{"formula": "antifluorite dipotassium selenide", "case": "geometry optimized at the r²SCAN+rVV10 level", "xc": "r²SCAN0", "calculated band gap [eV]": 3.92}
{"formula": "BeAl2O4", "sg": "Pnma", "case": "on the r2SCAN structure", "xc": "CAM-B3LYP", "calculated band gap [eV]": 11.81, "measured": "band gap 9.0 eV (single crystal, 300 K, estimate from VUV reflection and luminescence excitation spectra)"}
{"formula": "In2S6Zn3", "sg": "P3m1", "xc": "hybrid DFT (HSE06)", "calculated band gap [eV]": 0.79, "measured": "optical gap 2.74 eV (extrapolated as for an indirect gap, at room temperature, by diffuse reflectance, on a powder)"}
{"formula": "BaAl4Se7", "sg": "Pc", "xc": "RPBE", "calculated band gap [eV]": 2.40}
{"formula": "β-tripotassium hexafluoroaluminate", "sg": "I4/m", "xc": "r²SCANh", "calculated band gap [eV]": 8.66}
{"formula": "inverse spinel NiFe2O4", "sg": "Imma", "case": "on the r2SCAN+U structure", "xc": "G0W0 from HSE06 with spin-orbit coupling", "calculated band gap [eV]": 3.32}
{"formula": "Ba3MgTa2O9", "sg": "P-3m1", "xc": "HSE06, corrected for spin-orbit coupling", "calculated band gap [eV]": 4.86}
{"formula": "alpha-dibismuth trimolybdenum dodecaoxide", "case": "r2SCAN-optimized structure", "xc": "B3LYP", "calculated band gap [eV]": 4.08, "measured": "band gap 2.88 eV"}
{"formula": "thenardite (Na2SO4)", "sg": "Fddd", "xc": "PBE0", "calculated band gap [eV]": 7.77}
{"formula": "tetraboron carbide", "sg": "Cm", "case": "r2SCAN-optimized structure", "xc": "hybrid DFT (HSE06)", "calculated band gap [eV]": 3.80, "measured": "B4C (R-3m): band gap 2.09 eV (optical measurements)"}
{"formula": "hexagonal GaInO3", "xc": "hybrid DFT (HSE06)", "calculated band gap [eV]": 3.29, "measured": "GaInO3 (β-Ga2O3 type, C2/m): band gap 3.3 eV (approximate)"}
{"formula": "wurtzite aluminium nitride", "case": "r2SCAN-optimized structure", "xc": "QSGW with the vertex", "calculated band gap [eV]": 6.58, "measured": "band gap 6.2 eV (wurtzite, 298 K)"}
{"formula": "orthorhombic germanium(II) sulfide", "case": "geometry optimized at the r²SCAN+rVV10 level", "xc": "G0W0 from PBE", "calculated band gap [eV]": 1.68, "measured": "band gap 1.8 eV (orthorhombic)"}
{"formula": "zero-dimensional perovskite tetracesium lead hexabromide", "case": "geometry optimized at the r²SCAN+rVV10 level", "xc": "G0W0 from r²SCAN", "calculated band gap [eV]": 6.19, "measured": "optical gap 3.6 eV (powder, 295 K, diffuse reflectance)"}
{"formula": "CeRu4P12", "sg": "Im-3", "xc": "DFT (r2SCAN)", "calculated band gap [eV]": 0.32, "measured": "band gap 0.09 eV (filled skutterudite, resistivity)"}
{"formula": "CsErZnSe3", "sg": "Cmcm", "case": "on the r2SCAN+rVV10 structure", "xc": "B3LYP", "remark": "4f levels left out", "calculated band gap [eV]": 3.48, "measured": "optical gap 2.56 eV (for the face normal to the 10.9 Å axis, at an unstated temperature, by optical absorption, on a single crystal)"}
{"formula": "RbCuZrS3", "sg": "Cmcm", "xc": "revTPSS", "calculated band gap [eV]": 0.61, "measured": "band gap 1.44 eV (diffuse reflectance)"}
{"formula": "Na3VB6O13", "sg": "P212121", "xc": "SCAN", "calculated band gap [eV]": 3.85}
{"formula": "Ag2I4MoO14", "sg": "C2/c", "xc": "PBE+U", "calculated band gap [eV]": 1.91}
{"formula": "α-tristrontium phosphate", "xc": "BEEF-vdW", "calculated band gap [eV]": 5.63}
{"formula": "Cu3SbSe4", "sg": "I-42m", "xc": "r²SCAN+D3", "calculated band gap [eV]": 0.00, "measured": "band gap 0.3 eV (stannite type, 298 K)"}
{"formula": "Bi2Hg3S2Cl8", "sg": "C2/m", "xc": "r²SCAN+rVV10", "calculated band gap [eV]": 3.37, "measured": "band gap 3.26 eV (optical measurement)"}
{"formula": "barium zinc oxysulfide", "sg": "Cmcm", "case": "r2SCAN-optimized structure", "xc": "G0W0 from r²SCAN, plus r²SCAN's shift by spin-orbit coupling", "calculated band gap [eV]": 3.98, "measured": "band gap 3.9 eV (powder, diffuse reflectance)"}
{"formula": "AsCs3Nb2Se11", "sg": "Cc", "xc": "PBE0", "calculated band gap [eV]": 2.70}
{"formula": "lorándite AsS2Tl", "case": "geometry optimized at the r²SCAN+rVV10 level", "xc": "G0W0 from HSE06", "calculated band gap [eV]": 2.65, "measured": "band gap 2.25 eV (lorandite, single crystal, polarized optical spectroscopy)"}
{"formula": "δ-diyttrium trisulfide", "case": "r2SCAN-optimized structure", "xc": "DD-r²SCANH with spin-orbit coupling", "calculated band gap [eV]": 2.84, "measured": "band gap 2.58 eV (monoclinic)"}
{"formula": "Nb3Se5Cl7", "sg": "P21/m", "xc": "r²SCAN0", "calculated band gap [eV]": 3.19, "measured": "band gap 1.49 eV (monoclinic, 300 K)"}
{"formula": "Ba3Se9Ta2", "sg": "P21/c", "case": "geometry optimized at the r²SCAN+rVV10 level", "xc": "r²SCANh", "calculated band gap [eV]": 2.02, "measured": "band gap 1.6 eV (monoclinic Ba3TM2Se9 type, powder, 298 K, UV-vis diffuse reflectance)"}
{"formula": "Cs2Sb", "sg": "Pnma", "xc": "vdW-DF2", "calculated band gap [eV]": 0.00}
{"formula": "caustic potash", "sg": "P21/c", "xc": "AM05", "calculated band gap [eV]": 3.89}
{"formula": "monoclinic hafnium(IV) oxide", "case": "r2SCAN-optimized structure", "xc": "HISS", "calculated band gap [eV]": 6.52, "measured": "band gap 5.8 eV (monoclinic)"}
{"formula": "cubic BAs", "sg": "F-43m", "xc": "r²SCAN0", "calculated band gap [eV]": 2.57, "measured": "band gap 1.82 eV (cubic (zinc blende), single crystal, 300 K, UV-visible absorption)"}